Computed values

SrHI (space group P4/nmm); r²SCAN+D3(BJ)-ATM; volume: 26.3 Å³ per atom [experiment: volume 26.91 Å³/atom (diffraction)]
IrCo2Al (space group P4/mmm), (110) surface, 7.4 Å film; LDA (remark: doubtful); work function: 4.92 eV